Computed values

* Al4As3Bi in P-43m, #215: PBEsol+D3(BJ) volume 24.3 Å3/atom
* sodium nickel oxide in P21/c, #14: PBEsol+SOC average DOS within approximately ±0.2 eV of the Fermi level 0.209 states/eV per atom, maximum site-projected spin moment 0.703 μB, maximum on-site orbital magnetic moment (absolute value) 0.041 μB [observed: NaNiO2 (monoclinic Jahn-Teller distorted layered structure, C2/m): ordered moment = 1 μB (powder, for Ni, neutron diffraction)]